crystal, space group, theory, result, measured
Cr₅Se₆S₂ (100) surface, "C2/m, monoclinic", r²SCAN, surface energy 0.58 J m-2, -
CsLa2CuSe4, Cmcm, r²SCAN, atomic volume 30.5 Å³ per atom, volume = 29.83 Å³/atom (diffraction)